In the lab, CuSe3Br (Pmna) shows a volume of 24.80 Å³/atom (diffraction). With SCAN, we obtain for CuSe3Br (Pmna) a cell volume per atom of 26.0 Å3/atom.

Experiment gives BiCu3S3 (P212121) a volume of 19.26 Å³/atom (diffraction). With SCAN, we obtain for wittichenite (BiCu3S3) a cell volume per atom of 18.9 Å3/atom.

Calculations on B20 PtAl (P213) with rev-vdW-DF2 yield a cell volume per atom of 14.7 Å3/atom.

In experiments on BaZrO3 (Pm-3m), the volume is 14.73 Å³/atom (diffraction). With r2SCAN+rVV10, we obtain for cubic BaZrO3 (Pm-3m) a cell volume per atom of 14.8 Å3/atom.

Measurements on EuF2 (Fm-3m) find a volume of 16.23 Å³/atom (diffraction). Calculations on EuF2 (Fm-3m, #225) with r2SCAN, at 300 K with vibrations yield a cell volume per atom of 16.6 Å3/atom.

Measurements on SmBiW2O9 (Pnma) find a volume of 14.09 Å³/atom (293 K, diffraction). Calculations on SmBiW2O9 (Pnma, #62) with r2SCAN+D3 yield a cell volume per atom of 14.0 Å3/atom.

When Co3S4 (Fd-3m) is measured, the volume is 14.84 Å³/atom (diffraction). With PBE0, we obtain for Co3S4 (Fd-3m) a cell volume per atom of 15.6 Å3/atom.

Experimentally, AlO(OH) (Pnma) has a volume of 7.37 Å³/atom (diffraction). Calculations on diaspore (AlO(OH)) (Pnma, #62) with optB88-vdW yield a cell volume per atom of 7.5 Å3/atom.

When SbSBr (Pnma) is measured, the volume is 26.18 Å³/atom (diffraction). Calculations on SbSBr (Pnma, #62) with BLYP (remark: it relaxed far from the starting structure) yield a cell volume per atom of 42.4 Å3/atom.

In the lab, Ba3P3O10Cl (Pca21) shows a volume of 16.64 Å³/atom (293 K, diffraction). Calculations on Ba3P3O10Cl (Pca2_1, #29) with optB86b-vdW yield a cell volume per atom of 16.5 Å3/atom.

In the lab, Ni2HfGa (Fm-3m) shows a volume of 13.81 Å³/atom (diffraction). With rVV10, we obtain for L21 Ni2HfGa a cell volume per atom of 14.3 Å3/atom.

As measured, NiP2 (C2/c) has a volume of 14.59 Å³/atom (diffraction). With revTPSS, we obtain for monoclinic NiP2 (C2/c, #15) a cell volume per atom of 14.1 Å3/atom.